formula & symmetry & case & theory & atomic volume [A^3/atom] & expt. \\
\hline
trigonal BaVAsO$_6$ & P$\bar{3}$1c & - & PET-MAD-S 1.6+D3(BJ) (machine-learned potential) & 14 & - \\
hexagonal zinc sulfide & P6$_3$/mmc & - & r2SCAN & 24 & ZnS (8-layer polytype, P63mc): volume 19.71 Å³/atom (diffraction) \\
tetragonal dimanganese boride & I4/mcm & -3% strain applied along the [100] axis & r2SCAN & 8 & unstrained Mn2B (I4/mcm): volume 9.29 Å³/atom (diffraction) \\
hexagonal NbMoSeTe$_3$ & P$\bar{6}$m2 & -0.75% strain applied along the [1$\bar{1}$00] axis & BEEF-vdW & 26 & - \\
monoclinic TiV$_3$SSe$_7$ & Pm & - & r2SCAN+D3(BJ) & 20 & - \\
orthorhombic YLuFe$_2$In$_4$ & Amm2 & - & r2SCAN & 21 & - \\
monoclinic RuPd$_5$ & C2/m & -0.8% strain applied along the [100] axis & PBEsol & 14 & - \\
orthorhombic CoFeBi$_2$O$_8$ & Cmmm & under biaxial strain of +0.75% in the (100) plane & MACE-MPA-0 (machine-learned potential) & 13 & - \\